DFT results

DSH run on barium magnesium oxide (BaMg₂O₃) (Immm, no. 71), external pressure of 8 GPa finished: calculated band gap = 6.2 eV
PBEsol run on SrLaRu (Cmcm) finished: density ρ = 5.943 g/cm^3, average nearest-neighbour interatomic distance = 2.987 Å, lattice parameter a = 3.945 Å, b lattice parameter = 23.77 Å, c-axis length = 3.904 Å, mean Ru-site bond distance (CN = 2) = 2.787 Å
r2SCAN run on Nb2AlC (R-3m), +1.5% biaxial strain in the (0001) plane finished: lowest ω_opt(Γ) (< 0 if imaginary) = 161.2 cm⁻¹
HSE06 run on InNbCu4 (F-43m) (remark: without LO-TO splitting) finished: top zone-centre optical mode = 305 cm⁻¹
SevenNet-l3i5 (machine-learned potential) run on La₂TeS (R-3m, no. 166) finished: isotropic shear modulus μ (Hill approximation) = 24.08 GPa, E_VRH = 63.59 GPa, elastic constant C11 = 92.70 GPa, elastic constant C12 = 36.01 GPa, elastic constant C13 = 49.95 GPa, elastic constant C33 = 74.48 GPa
SevenNet-0 (machine-learned potential) run on CsClF (I4/mmm, no. 139) finished: incompressibility = 14 GPa
HSE06 run on Al₃Ga₄PAs₆ (R3m, no. 160), ε_[0001] = -1.5%, uniaxial (remark: without LO-TO splitting) finished: top zone-centre optical mode = 418 cm⁻¹
r2SCAN run on Pd-Au-In compound Pd₂AuIn (P4/mmm, no. 123) finished: lattice parameter a = 4.144 Å, c-axis length = 3.886 Å, density ρ = 13.05 g/cm^3, average nearest-neighbour interatomic distance = 2.841 Å
PBEsol run on AgLi2PS4 (I-42m) (remark: without LO-TO splitting) finished: top zone-centre optical mode = 523 cm⁻¹
PET-MAD-S 1.6 (machine-learned potential) run on Bi₃Cd₂Mg₂Li₄Sb (Fmm2, no. 42) finished: aggregate shear-wave velocity VS = 2.047 km/s, Debye temperature from elastic constants = 228.3 K
PBEsol run on barium vanadium oxide (Ba₂V₃O₉) (P2₁, no. 4), ε_[001] = +0.75%, uniaxial finished: volume = 15 Å³/atom; vs experiment: unstrained Ba2V3O9 (P21): volume = 14.70 Å³/atom (diffraction)
r2SCAN+rVV10 run on Nb-Pd compound NbPd₂ (Immm, no. 71) finished: DOS within ~0.2 eV of EF = 0.582 states/eV per atom, mean carrier speed at the Fermi energy = 5.794 10⁵ m/s
PET-OMAD-S (machine-learned potential) run on Al₆P₂AsSb₃ (P3m1, no. 156), ε_biax = -3% in the (11-20) plane finished: E_strain = 15.92 meV per atom, average in-plane stress (tensile positive) = -3.338 GPa
MS2 run on sodium gallium selenide (NaGaSe₂) (I-42d, no. 122) finished: calculated band gap = 2.4 eV
r2SCAN+D3(BJ)-ATM+SOC run on ZrHfS₂Te₂ (Cm, no. 8), ε_biax = +1% in the (100) plane (remark: doubtful: the gap is so narrow that the bands may be crossed or inverted) finished: calculated Eg^dir = 0.446 eV
HSE06 run on BaGeAs₂O₈ (C2/m, no. 12) finished: heat of formation = -1.8 eV atom⁻¹
PBEsol+D3(BJ) run on MgCd₂STe₂ (P3m1, no. 156) finished: volume = 30 Å³/atom
PBEsol run on iron nickel copper nitride (FeNi₂CuN) (P4/mmm, no. 123) finished: DOS within ~0.4 eV of EF = 0.944 states/eV per atom, spin polarization near the Fermi level = -38.17 %, ω_max(Γ) of the simulation cell = 730.4 cm⁻¹, largest local magnetic moment (spin contribution) = 2.167 μ_B
r2SCAN+D4 run on rubidium magnesium thallium fluoride (RbMgTlF₄) (I4mm, no. 107), ε_biax = -1.2% in the (001) plane finished: E_strain = 1.635 meV per atom, average in-plane stress (tensile positive) = -1.387 GPa
LDA run on Mo-W compound Mo₃W (Fm-3m, no. 225) (remark: without LO-TO splitting) finished: top zone-centre optical mode = 228 cm⁻¹
r2SCAN run on PbLaSbO₆ (P312, no. 149), ε_biax = -1% in the (11-20) plane finished: lowest ω_opt(Γ) (< 0 if imaginary) = 88.88 cm⁻¹, average electronic part of the relative permittivity = 4.098, direction-averaged n(0) = 2.024
r2SCAN run on VIrSb (F-43m), at 2.5 GPa finished: calculated band gap = 0.0 eV
PBE0 run on Zn₂LiNaRb₂O₄ (Cm, no. 8) (remark: doubtful: it includes the strain energy of another functional's geometry) finished: energy of mixing ΔE_mix (reference states: RbLiZnO₂ and RbNaZnO₂, both in space group C2/m) = 13.96 meV per atom
PBEsol run on TiTa3 (Immm), at 8 GPa (remark: without LO-TO splitting) finished: top zone-centre optical mode = 234 cm⁻¹